Calculated properties

crystal, symmetry, case, functional, remark, result, observed
ZnCd₆S₇, "I4̄m2, tetragonal", "biaxial ε∥ = -2%, (110) plane", DFT-PBE, -, hole mass (harmonic mean over directions) 0.331 m_e, -
SnMnAg₂S₄, "I4̄2m, tetragonal", "biaxial ε∥ = -1%, (001) plane", MACE-MPA-0 (machine-learned potential), -, "energy relative to the unstrained cell 0.607 meV/atom; mean in-plane stress, positive in tension -0.417 GPa", -
ZnSiO₃, "R32, rhombohedral", "biaxial ε∥ = +2%, (0001) plane", DFT-PBEsol, -, volume 9 Å³ per atom, unstrained ZnSiO3 (C2/c): volume 11.05 Å³/atom (diffraction)
rocksalt HgTe, "Fm3̄m, cubic", -, PW91, -, density of states within about 0.2 eV of the Fermi level 0.571 states/eV per atom; mean Fermi velocity 8.474 10⁵ m/s, -
Co₅NaO₃F₅, "Cm, monoclinic", +3% axial strain in the [010] direction, SevenNet-0 (machine-learned potential), not the ground state, volume 12 Å³ per atom, -
In₃Lu, "Pm3̄m, cubic", -, DFT-r2SCAN, -, lowest optical phonon at the zone centre (negative if imaginary) 85.24 cm⁻¹, -
CuCo, "P6̄m2, hexagonal", -, r²SCAN+rVV10, -, density of states within about 0.2 eV of the Fermi level 0.520 states/eV per atom; mean Fermi velocity 5.357 10⁵ m/s; spin polarisation near the Fermi level -45.29 %; largest spin moment on one atom 1.879 μB, -
ordered Si₀.₁₂₅Ge₀.₈₇₅, "P4̄3m, cubic", -, B3PW91, -, calculated smallest direct gap 1.028 eV, -